Simulation summary

formula, space group, system, theory, remark, result, lab value
Ti6Ta3Au4C6, R3m, (0001) surface, RPBE, -, adsorption energy of H by RPBE 0.52 eV, -
Bi3VO7, P-1, (01-1) surface, DFT-r2SCAN, -, surface energy 0.5 J/m2, -
Al4Hg3Li6SiS14(0001) surface, P3, -, DFT-r2SCAN, -, surface energy 0.4 J/m2, -
YLu2N3, P-3m1, neutral N vacancy (V(N)), DFT-r2SCAN, -, change of the net moment by a vacancy 0.00 μB, -
La2Ba2As3, R-3m, -, optB86b-vdW, -, computed band gap 0.0 eV, -
TiSi8N12, Pm, (10-1) surface, DFT-r2SCAN, may be polar, surface energy 2.2 J/m2, -
Zr2Y15N19, P4/mmm, -, DFT-r2SCAN, -, computed band gap 0.0 eV, -
InMo3Re3Te6Se2, R3, -, DFT-HSE06, -, computed least direct gap 1.14 eV; computed band gap with spin-orbit coupling 1.02 eV, -
FeSi22O48P, P1, -, DFT-r2SCAN, the magnetic order is undecided, net magnetic moment 0.1 μB/atom, -
MoWSe2S2, P-6m2, -, DFT-HSE06, -, computed least direct gap 1.45 eV; computed band gap with spin-orbit coupling 1.21 eV, "MoWSe2S2 (alloy, P63/mmc): optical gap 1.74 eV (nanostructure, UV-Vis absorbance)"
SiC, Pbam, -, r2SCAN+rVV10, -, density 3.20 g/cm³; energy above competing phases 33 meV/atom; cohesive energy 6.55 eV/atom, "SiC (phase not stated): density 3.16 g/cm³ (ceramic, 293 K, sintered), cohesive energy 1185 kJ/mol"
Ga14ZnGeN16, P-4m2, -, r2SCANh, -, net magnetic moment 0.0 μB/atom, -
Ga2Nd2SrO7, Cc, -, TASK, 4f levels left out, computed excess of the least direct gap over the band gap in TASK 0.00 eV, -
Mg3BN3, P63/mmc, -, DFT-HSE06, -, computed least direct gap 2.53 eV, -
AlNaS2, R-3m, -, DFT-HSE06, -, computed least direct gap 4.12 eV, -
Fe24TeS47, Pm, -, DFT-r2SCAN, -, formation energy -0.5 eV/atom, -
Al2NiSc, Cmcm, -, DFT-r2SCAN, -, formation energy -0.7 eV/atom, -
Li7BiS2, I4/mmm, -, HSE06 with spin-orbit coupling, -, computed band gap 0.8 eV, -
rocksaline WMgN2, -, O interstitial (O(i)), DFT-r2SCAN, -, binding energy of one added O atom -1.35 eV; volume that one added O atom takes up 11.6 Å³; change of the cell's net moment with one O atom added 0.00 μB, -
Ti11NiO24, Pmma, -, DFT-r2SCAN, -, volume 10 Å³/atom, -
magnesium metagermanate (MgGeO3), R3c, -, HSEsol, -, net magnetic moment 0.0 μB/atom, -
Be3MgTe4, P6_3mc, -, derived from a search for surface states (r2SCAN+rVV10), may differ on a face or cut of like energy, share of the crystal's semilocal gap that the face keeps 90 %, -
BaGeAs2, I-42d, -, DFT-r2SCAN, -, bulk modulus 44 GPa, -
GdIn6GaSe20, P1, (10-1) surface, r2SCAN+rVV10, -, surface energy 0.1 J/m2, -